How well do first-principles methods describe AlV4S8 (F-43m)?

### Lattice constant a
| source | value | notes |
|---|---|---|
| r2SCAN | 9.7 Å | calculated |
| revPBE+D3 | 9.447 Å | calculated |
| MS2 | 9.811 Å | calculated |
| r2SCAN+D3 | 9.633 Å | calculated |
| HSE06 | 9.851 Å | calculated |
| LAK | 9.937 Å | calculated |
| PBE+D3 | 9.523 Å | calculated |
| vdW-DF2 | 9.97 Å | calculated |
| LDA | 9.421 Å | calculated |
| PBE | 9.714 Å | calculated |
| PBEsol | 9.507 Å | calculated |
| BEEF-vdW | 9.755 Å | calculated |
| PBE0 | 9.855 Å | calculated |
| vdW-DF-cx | 9.539 Å | calculated |
| experiment | 9.688 Å | single crystal, single-crystal X-ray diffraction |
| experiment | 9.656 Å | X-ray powder diffraction |